Computed values

Compound, Symmetry, expt., Functional, Remark, ΔH_f [eV atom⁻¹]
CHfNTa, #160, -, r²SCAN, doubtful: it includes the strain energy of another functional's geometry, -1.3
CaISb, #69, -, GGA-PBE, -, -0.9
ReSe4Ta, #187, -, r²SCAN, doubtful: it includes the strain energy of another functional's geometry, -0.5
α-N4Si3, #159, "formation enthalpy = -828.7 kJ/mol (powder, 298.15 K, fluorine combustion calorimetry)", PET-OMat-S+D3(BJ) (machine-learned potential), -, -1.3